Calculated properties

PET-OMAD-S (machine-learned potential) gives germanium nitride (Ge3N4) (No. 220) (remark: without LO-TO splitting) a highest phonon wavenumber at q = 0 (without LO–TO splitting) of 832 1/cm. Experiment gives Ge3N4 (Fd-3m) a highest zone-centre phonon of 854 cm⁻¹ (polycrystal, Raman).
GGA-PBEsol predicts that MgCdS2 (No. 166) (remark: without LO-TO splitting) has a highest phonon wavenumber at q = 0 (without LO–TO splitting) of 281 1/cm.
AM05 gives SrZrN2 (No. 166) (remark: without LO-TO splitting) a highest phonon wavenumber at q = 0 (without LO–TO splitting) of 584 1/cm.
GFN1-xTB (tight binding) predicts that TiSi5N8 (No. 82) (remark: without LO-TO splitting) has a highest phonon wavenumber at q = 0 (without LO–TO splitting) of 796 1/cm.
PBE+D3(BJ) gives Ga2TeSe (No. 160) (-2.25% isotropic strain within the (0001) plane) (remark: without LO-TO splitting) a highest phonon wavenumber at q = 0 (without LO–TO splitting) of 296 1/cm.
PBE+D3(BJ) predicts that 2H-germanium (remark: without LO-TO splitting) has a highest phonon wavenumber at q = 0 (without LO–TO splitting) of 285 1/cm. In the lab, Ge (P63/mmc) shows a highest zone-centre phonon of 299 cm⁻¹ (4-layer polytype, powder, Raman).
PET-MAD-S 1.6 (machine-learned potential) gives WMo2Si6 (No. 21) (uniaxial [100] strain of -1%) (remark: without LO-TO splitting) a highest phonon wavenumber at q = 0 (without LO–TO splitting) of 417 1/cm.
GGA-PBE predicts that Ba2YNbO6 (Fm-3m) (remark: without LO-TO splitting) has a highest phonon wavenumber at q = 0 (without LO–TO splitting) of 777 1/cm. When it is measured, the highest zone-centre phonon is 806 cm⁻¹ (powder, Raman).
PET-OMat-S (machine-learned potential) gives In5PSb4 (No. 160) (remark: without LO-TO splitting) a highest phonon wavenumber at q = 0 (without LO–TO splitting) of 281 1/cm.
PET-OMat-S (machine-learned potential) predicts that a two-dimensional crystal of ZnH2O2 (remark: without LO-TO splitting) has a highest phonon wavenumber at q = 0 (without LO–TO splitting) of 3787 1/cm.
PET-MAD-S 1.6 (machine-learned potential) predicts that SnSiC2 (P3m1) (remark: without LO-TO splitting) has a highest phonon wavenumber at q = 0 (without LO–TO splitting) of 873 1/cm.
MACE-MPA-0 (machine-learned potential) gives NiCuAl2 (No. 123) (-2% isotropic strain within the (001) plane) (remark: without LO-TO splitting) a highest phonon wavenumber at q = 0 (without LO–TO splitting) of 314 1/cm.
PET-OMat-S (machine-learned potential) gives Sn2CSi5 (No. 35) (remark: without LO-TO splitting) a highest phonon wavenumber at q = 0 (without LO–TO splitting) of 565 1/cm.
GGA-PBEsol predicts that pyrite iron diselenide (remark: without LO-TO splitting) has a highest phonon wavenumber at q = 0 (without LO–TO splitting) of 314 1/cm.
SevenNet-l3i5 (machine-learned potential) predicts that PbZn4Se3Te2 (No. 160) (remark: without LO-TO splitting) has a highest phonon wavenumber at q = 0 (without LO–TO splitting) of 197 1/cm.
PET-OMat-S+D3(BJ) (machine-learned potential) gives 1T-SnSe2 (P-3m1) (+2.25% uniaxial strain along [11-20]) (remark: without LO-TO splitting) a highest phonon wavenumber at q = 0 (without LO–TO splitting) of 234 1/cm.
LDA gives HfSiC2 (No. 160) (remark: without LO-TO splitting) a highest phonon wavenumber at q = 0 (without LO–TO splitting) of 791 1/cm.
revPBE gives half-Heusler LiMgBi (No. 216) (remark: without LO-TO splitting) a highest phonon wavenumber at q = 0 (without LO–TO splitting) of 246 1/cm.
PET-OMat-S (machine-learned potential) gives PbCd2Te3 (No. 156) (with the lattice vectors of HgCd2Te3) (remark: without LO-TO splitting) a highest phonon wavenumber at q = 0 (without LO–TO splitting) of 160 1/cm.
GGA-PBE gives zinc oxide (ZnO) (-0.8% isotropic strain within the (0001) plane) (remark: without LO-TO splitting) a highest phonon wavenumber at q = 0 (without LO–TO splitting) of 547 1/cm. Measurements on ZnO (P63mc) find a highest zone-centre phonon of 552 cm⁻¹ (the silent B1 mode, at 10 K, by inelastic neutron scattering, on a single crystal).
r²SCAN gives YHg (No. 221) (remark: without LO-TO splitting) a highest phonon wavenumber at q = 0 (without LO–TO splitting) of 99 1/cm.
Stillinger-Weber (force field) predicts that CdHgSeTe (No. 156) (uniaxial [0001] strain of -1.5%) (remark: without LO-TO splitting) has a highest phonon wavenumber at q = 0 (without LO–TO splitting) of 241 1/cm.
PET-OMat-S (machine-learned potential) predicts that KIn2CAs (P4mm) (remark: without LO-TO splitting) has a highest phonon wavenumber at q = 0 (without LO–TO splitting) of 324 1/cm.
CHGNet 0.3.0 (machine-learned potential) gives gamma′-Ni3Ga (remark: without LO-TO splitting) a highest phonon wavenumber at q = 0 (without LO–TO splitting) of 226 1/cm.